Calculated properties

| Formula | Symmetry | Case | Theory | Result | expt. |
|---|---|---|---|---|---|
| rhombohedral ordered In0.5Ga0.5P0.25As0.75 | R3m, rhombohedral | - | DFT-PBE | volume per atom 26 Å³ per atom | - |
| Cu | Fm-3m | - | GFN1-xTB (tight binding) | volume per atom 14 Å³ per atom | volume = 11.83 Å³/atom (diffraction) |
| Ga2NP | Cm | -1% uniaxial strain along [100] | DFT-PBEsol | maximum first-shell P–neighbour separation r_max 2.390 angstrom; strain averaged over the two transverse directions 0.247 % | - |
| hexagonal K3Sb | - | - | DFT-PBE | calculated minimum direct energy gap 0.495 eV | band gap = 1.1 eV (α) |